DFT results

crystal; symmetry; functional; maximum percentage of non-O, non-H atoms lost to dissolution or gas evolution at pH 1 from −0.7 to 0.7 V [%]; Pilling–Bedworth ratio for the O-containing solids formed at the material's least stable point from −0.7 to 0.7 V at pH 1; worst-case Pourbaix instability (pH = 1, E = −0.7 to 0.7 V) [eV/atom]
defect chalcopyrite magnesium gallium selenide; -; a Pourbaix diagram (r2SCAN+rVV10, with tabulated energies of ions and oxides); 100; 0.0; 1.20
orthorhombic sodium tantalate; No. 62; a Pourbaix diagram (r2SCAN, with tabulated energies of ions and oxides); 50; 0.0; 0.19
tetragonal MoCu2Se4; No. 111; a Pourbaix diagram (r2SCAN+rVV10, with tabulated energies of ions and oxides); 100; 0.0; 0.54
Hg3Te2Se; C2; a Pourbaix diagram (r2SCAN+rVV10, with tabulated energies of ions and oxides); 67; 0.0; 0.37
hexagonal HgSiO2; No. 191; a Pourbaix diagram (r2SCAN, with tabulated energies of ions and oxides); 100; 0.0; 0.32
delafossite copper aluminum oxide; No. 166; a Pourbaix diagram (r2SCAN, with tabulated energies of ions and oxides); 100; 0.0; 0.43
monoclinic TaSbO3; No. 12; a Pourbaix diagram (r2SCAN+D4, with tabulated energies of ions and oxides); 50; 0.0; 0.51
Bi2TeSe2; P3m1; a Pourbaix diagram (r2SCAN+rVV10, with tabulated energies of ions and oxides); 100; 0.0; 0.60
cubic Rh2CdSe4; No. 227; a Pourbaix diagram (r2SCAN+rVV10, with tabulated energies of ions and oxides); 57; 0.0; 0.58